Computed values

- Ti4Fe3 (space group P6/mmm): PBE mean atomic volume 14.0 Å³ per atom
- Sc2RuSi2 (space group C2/m): r2SCAN mean atomic volume 17.1 Å³ per atom
- CaY3Mn4Si4 (space group P4mm): r2SCAN mean atomic volume 19.6 Å³ per atom
- KNa(NO3)2 (space group Cc): r²SCANh mean atomic volume 13.6 Å³ per atom
- CsScO2 (space group C2/c): r2SCAN mean atomic volume 30.4 Å³ per atom
- Li2CoCrO4 (space group R-3m): r²SCAN+U mean atomic volume 8.3 Å³ per atom
- Li2Mo3F12 (space group P21/c): r²SCAN+U mean atomic volume 12.9 Å³ per atom
- Mo3Re2B4C3 (space group P-6m2): r2SCAN mean atomic volume 9.7 Å³ per atom
- Sm5CuPb3 (space group P63/mcm): r2SCAN mean atomic volume 28.7 Å³ per atom
- TlSrI3 (space group R3c): HSEsol mean atomic volume 46.2 Å³ per atom
- YZnAl (space group Imma): r2SCAN mean atomic volume 19.5 Å³ per atom
- PrBeB (space group P63/mmc): PBE mean atomic volume 15.9 Å³ per atom
- LiMn3O2F3 (space group C2): r²SCAN+U mean atomic volume 12.0 Å³ per atom
- Ba3(PO4)2 (space group R-3m): r2SCAN mean atomic volume 14.7 Å³ per atom [experimental value: volume = 14.63 Å³/atom (300 K, diffraction)]
- Fr3SnBr5 (space group C2/c): r²SCAN+rVV10 mean atomic volume 42.9 Å³ per atom
- Nb5FeB2 (space group I4/mcm): r2SCAN mean atomic volume 14.2 Å³ per atom